Within revPBE, NaLuS2 (R-3m) is found to have a formation energy of -1.84 eV/atom. Within GGA-PBEsol, ZrHfSiGe (Pmm2) (remark: doubtful: it includes the strain energy of another functional's geometry) is found to have a formation energy of -0.60 eV/atom. Within r²SCAN, Cd2Ge (Fm-3m) is found to have a formation energy of 0.09 eV/atom. Within PET-OMat-S (machine-learned potential), CuCd2GaSe4 (I-42m) is found to have a formation energy of -0.53 eV/atom. Within SCAN, HgCd5Te6 (Cm) (remark: doubtful: it includes the strain energy of another functional's geometry) is found to have a formation energy of -0.42 eV/atom. Within LDA, FeSe2 (P6_3/mmc) (remark: doubtful: it includes the strain energy of another functional's geometry) is found to have a formation energy of -0.26 eV/atom. In the lab, FeSe2 (phase not stated) shows a formation enthalpy of -108.7 kJ/mol (298.15 K, derived from measured decomposition enthalpy at 857 K, decomposition calorimetry). Within PET-OMat-S (machine-learned potential), ReTe2 (Pa-3) (remark: doubtful: it includes the strain energy of another functional's geometry) is found to have a formation energy of 0.25 eV/atom. Within GGA-PBEsol, Y2ScAlO6 (P4/mmm) is found to have a formation energy of -3.25 eV/atom. Within r²SCAN, Au3Sb2Sn (Cmmm) (remark: doubtful: it includes the strain energy of another functional's geometry) is found to have a formation energy of 0.05 eV/atom. Hf4TiWSi2O16 (P-4m2) was studied in LDA, where its formation energy equals -3.35 eV/atom. Within GGA-PBEsol, La2ZrN2S2 (P-6m2) (remark: doubtful: it includes the strain energy of another functional's geometry) is found to have a formation energy of -1.59 eV/atom. InGaPBi (Pmm2) was studied in GGA-PBEsol, where its formation energy equals -0.02 eV/atom. FeCoC2O6 (R-3) was studied in GGA-PBEsol (remark: doubtful: it includes the strain energy of another functional's geometry), where its formation energy equals -1.18 eV/atom. Within r2SCAN+D3(BJ), In3B5N8 (P3m1) is found to have a formation energy of 0.12 eV/atom. Within GGA-PBEsol, Sc2Hf3C4O (R3m) is found to have a formation energy of -1.29 eV/atom. rock-salt SiC (Fm-3m) was studied in GGA-PBE, where its formation energy equals 0.47 eV/atom. Measurements on SiC (F-43m) find a formation enthalpy of -73.1 kJ/mol (give or take 0.033, at 298 K).